DFT results

Compound & Symmetry & lab value & Theory & Formation energy per atom [eV atom⁻¹] \\
\hline
Cs3Sb2I9 & P-3m1 & - & r2SCAN & -1.04 \\
Th$_2$S$_3$ & Pnma, #62 & formation enthalpy -258.6 kcal/mol (298 K, solution calorimetry) & BEEF-vdW & -1.99 \\
LBO (LiB$_3$O$_5$) & - & formation enthalpy -2335.9 kJ/mol (orthorhombic, 298 K) & r²SCANh & -2.61 \\
marcasite-type OsSb$_2$ & - & formation enthalpy -22.2 kJ/mol, or -0.0767 eV/atom (powder, high-temperature direct synthesis calorimetry) & revPBE+D3 & -0.07 \\
LaNi & Cmcm, #63 & formation enthalpy -49.6 kJ/mol (CrB type) & PBEsol & -0.29 \\
YbFe$_2$O$_4$ & R-3m, #166 & - & PBEsol & -1.87 \\
CsCl-type YIr & - & formation enthalpy -132 kJ/mol (powder, direct synthesis calorimetry at 1473 K) & HSE06 & -0.89 \\
beta-MgMoO$_4$ & - & formation enthalpy -1400.8 kJ/mol, or -2.4197 eV/atom (298 K) & r²SCANh & -2.47 \\